Calculated properties

| formula | space group | system | functional | remark | result | expt. |
|---|---|---|---|---|---|---|
| CoOsF6 | R-3 | Cr substituting for Co, 1 in 4 | r2SCANh | doubtful | calculated widest gap near the Fermi level 0.407 eV | - |
| orthorhombic ordered Hg0.25Zn0.75S | Pmn2_1 | Te_{S} (site 2 of 3), 1 in 16 | HSE06 | - | calculated widest gap near the Fermi level 2.240 eV; calculated gap between filled and empty levels 2.240 eV | - |
| trigonal HfSi2C3 | P3m1 | - | SCAN | - | calculated widest gap near the Fermi level 1.219 eV; calculated gap between filled and empty levels 1.219 eV | - |
| rhombohedral HgZn3S3Se | R3m | neutral Zn_{Hg}, 32-atom cell | r2SCAN | - | calculated widest gap near the Fermi level 1.407 eV; calculated gap between filled and empty levels 1.407 eV | - |
| trigonal Ga3Al3P5Sb | P3m1 | neutral v_{Ga} (site 1 of 3), 36-atom cell | HSE06 | doubtful: the run may have ended in a false, metastable or unconverged electronic or spin state | calculated widest gap near the Fermi level 0.746 eV | - |
| Ruddlesden–Popper Sr3Ti2O7 | - | Ni_{Ti}, 1 in 4 | rSCAN | - | calculated widest gap near the Fermi level 0.575 eV; calculated gap between filled and empty levels 0.493 eV | undoped Sr3Ti2O7 (I4/mmm): band gap = 3.44 eV (powder, 295 K, diffuse reflectance) |
| tetragonal PbTiO3 | P4mm | - | RS-DDH | - | calculated widest gap near the Fermi level 3.191 eV; calculated gap between filled and empty levels 3.191 eV | - |
| tetragonal platinum monosulfide | P4_2/m | Ta_{Pt} (site 1 of 3), 1 in 16 | HSE06 | - | calculated widest gap near the Fermi level 0.872 eV; calculated gap between filled and empty levels 0.000 eV | undoped PtS (tetragonal, B17, P42/mmc): optical gap = 0.8 eV (polycrystal) |
| In2Ga3AlSb6 | Pm | - | HSE06 | - | calculated widest gap near the Fermi level 0.508 eV; calculated gap between filled and empty levels 0.508 eV | - |
| rhombohedral HfSn2S3Se3 | R3 | - | HSE06+D3(BJ) | - | calculated widest gap near the Fermi level 1.143 eV; calculated gap between filled and empty levels 1.143 eV | - |
| In2BP3 | I-4m2 | - | PBEsol0 | - | calculated widest gap near the Fermi level 1.629 eV; calculated gap between filled and empty levels 1.629 eV | - |
| reidite (zirconium orthosilicate) | I4_1/a | Ag_{Si}, 1 in 4 | HSE06 | - | calculated widest gap near the Fermi level 3.420 eV; calculated gap between filled and empty levels 1.506 eV; net spin moment of the cell 1 μB; largest spin moment on one atom 0.263 μB | undoped ZrSiO4 (I41/amd): band gap = 7.1 eV (estimate from synchrotron-excited luminescence spectra) |
| rhombohedral HgGa4As4Se | R3m | - | HSE06 | - | calculated widest gap near the Fermi level 0.951 eV; calculated gap between filled and empty levels 0.951 eV | - |
| NaAgF4 | I4/mcm | neutral Na-on-Ag antisite, 24-atom cell | DD-PBE0 | - | calculated widest gap near the Fermi level 4.788 eV | - |
| karrooite (MgTi2O5) | Cmcm | Se substituting for O (next to 1 Mg and 3 Ti), 1 in 30 | HISS | - | calculated widest gap near the Fermi level 3.628 eV; calculated gap between filled and empty levels 3.628 eV | undoped MgTi2O5 (pseudobrookite, Cmcm): band gap = 3.4 eV |
| trigonal Mg2PbF6 | P-31m | neutral v_{F}, 27-atom cell | DD-PBE0 | - | calculated widest gap near the Fermi level 4.653 eV; calculated gap between filled and empty levels 3.322 eV; net spin moment of the cell 1 μB; largest spin moment on one atom 0.281 μB | - |
| InAl6N7 | Imm2 | - | vdW-DF2 | - | calculated widest gap near the Fermi level 2.176 eV; calculated gap between filled and empty levels 2.176 eV | - |
| SrI2-type europium diiodide | - | - | PBEsol | - | calculated widest gap near the Fermi level 0.942 eV; calculated gap between filled and empty levels 0.942 eV | - |
| orthorhombic strontium hafnate | Cmcm | Ca_{Sr} (4-fold site), 1 in 8 | HSE06 | - | calculated widest gap near the Fermi level 5.629 eV; calculated gap between filled and empty levels 5.629 eV | undoped SrHfO3 (cubic perovskite, Pm-3m): band gap = 6.1 eV |
| Pb4S3Se | R-3m | - | HSE06 | - | calculated widest gap near the Fermi level 0.827 eV; calculated gap between filled and empty levels 0.827 eV | - |
| Ni5O8 | C2/m | neutral Ni vacancy (site 1 of 3), 26-atom cell | PBE0 | not the ground state | calculated widest gap near the Fermi level 1.685 eV; calculated gap between filled and empty levels 1.685 eV; net spin moment of the cell 8 μB; largest spin moment on one atom 1.593 μB | - |
| tetragonal Mg2CdZn2O5 | I-4m2 | Li_{Cd}, 1 in 5 | HSE12 | - | calculated widest gap near the Fermi level 3.190 eV; calculated gap between filled and empty levels 0.000 eV; largest spin moment on one atom 0.152 μB | - |
| trigonal Cd5HgS2Se4 | P3 | - | DD-PBE0 | - | calculated widest gap near the Fermi level 1.435 eV; calculated gap between filled and empty levels 1.435 eV | - |
| orthorhombic Rb2Cu2STe | Amm2 | N_{S}, 1 in 6 | LDA | doubtful | calculated widest gap near the Fermi level 0.829 eV | - |
| hexagonal Ni2Mo3O8 | P6_3mc | Nb_{Mo}, 1 in 6 | r2SCAN | doubtful: the cells may differ in a second way, such as a distortion that only some of them made, so their differences needn't come from the stated change | calculated widest gap near the Fermi level 0.324 eV; calculated gap between filled and empty levels 0.324 eV | undoped Ni2Mo3O8 (polar hexagonal A2Mo3O8 (kamiokite type), P63mc): band gap = 1.7 eV (single crystal, optical transmittance) |
| ullmannite-type IrSbSe | P2_13 | - | evGW0@r2SCAN | - | calculated widest gap near the Fermi level 1.470 eV; calculated gap between filled and empty levels 1.470 eV | - |
| orthorhombic ordered In0.375Ga0.625P | Amm2 | Sn_{P} (site 1 of 5), 1 in 16 | HSE06 | - | calculated widest gap near the Fermi level 0.457 eV; calculated gap between filled and empty levels 0.000 eV | - |
| trigonal RbPtO6I | P312 | neutral v_{O}, 27-atom cell | HSE06 | - | calculated widest gap near the Fermi level 1.995 eV; calculated gap between filled and empty levels 1.995 eV | - |
| monoclinic SrScAgTe3 | P2_1/m | Cd_{Ag}, 1 in 4 | r2SCAN+D3(BJ) | - | calculated widest gap near the Fermi level 0.772 eV; calculated gap between filled and empty levels 0.000 eV | - |
| orthorhombic ordered Ga0.625Al0.375Sb | Amm2 | - | LDA | - | calculated widest gap near the Fermi level 0.599 eV; calculated gap between filled and empty levels 0.599 eV | - |
| orthorhombic HfZr2Ni4Bi4 | Fmm2 | - | HSE06 | - | calculated widest gap near the Fermi level 0.551 eV; calculated gap between filled and empty levels 0.551 eV | - |
| La2OSeF2 | R-3m | - | DD-PBE0 | - | calculated widest gap near the Fermi level 4.286 eV; calculated gap between filled and empty levels 4.286 eV | - |